Simulation summary

compound, space group, system, functional, remark, result, experimental value
Pb2SSe, -, "freestanding sheet, -1.6% in-plane biaxial strain", LDA, doubtful, ionization potential 4.3 eV, -
tetragonal CuGaSiTe4, "I-4, #82", -, rSCAN, -, computed band gap 1.3 eV, -
tetragonal CoPt6Sn, "P4/mmm, #123", +1% (001) biaxial strain, PBEsol, doubtful, magnetocrystalline anisotropy (positive for an easy axis) -0.030 meV/atom; magnetocrystalline anisotropy per volume (positive for an easy axis) -0.319 MJ/m³, -
CsRbBa2P2, P-4m2, -, HSE06, -, density 3.796 g/cm³; mean distance to the nearest neighbour 3.394 Å; lattice constant a 5.558 Å; lattice constant c 7.858 Å; mean distance from the Cs site to its 4 nearest neighbours 3.432 Å, -
Ag2SnPbTe4, Fmm2, -, LDA, doubtful: it includes the strain energy of another functional's geometry, formation energy 0.0 eV/atom, -
cubic LiNbRhIn, "F-43m, #216", with the lattice vectors of LiNbRhAl, MACE-MPA-0 (machine-learned potential), -, bulk modulus 246 GPa, -
cubic BaZrO3, Pm-3m, started as P4/mbm, PBEsol, -, highest zone-centre vibration of the computed cell 770.8 cm⁻¹; energy relative to the I4/mcm structure 1.29 meV/atom, -
tetragonal VCrFe, "P4/nmm, #129", -, TM, doubtful, density of states within about 0.2 eV of the Fermi level 0.590 states/eV per atom; spin polarisation near the Fermi level -0.40 %; largest spin moment on one atom 1.937 μB, -
C4H6N2S2Sn, Pmmn, at 1 GPa, HSE06+D3, -, volume 13 Å³/atom, "C4H6N2S2Sn (Pmmn) at ambient pressure: volume 13.92 Å³/atom (174 K, diffraction)"
tetragonal CaH2, "P4_2/mnm, #136", -, PBEsol, -, formation energy -0.5 eV/atom, "CaH2 (orthorhombic, Pnma): formation enthalpy -188.7 kJ/mol (298 K)"
tetragonal ScPt2Hg, "P4/mmm, #123", -, WC, -, density of states within about 0.2 eV of the Fermi level 0.490 states/eV per atom; mean Fermi velocity 4.964 10⁵ m/s, -
hexagonal BaGe3O4, "P-62c, #190", "(10-10) plane strained biaxially by +2.4%, remaining dimensions unchanged", evGW@r²SCAN, -, computed band gap 3.9 eV, -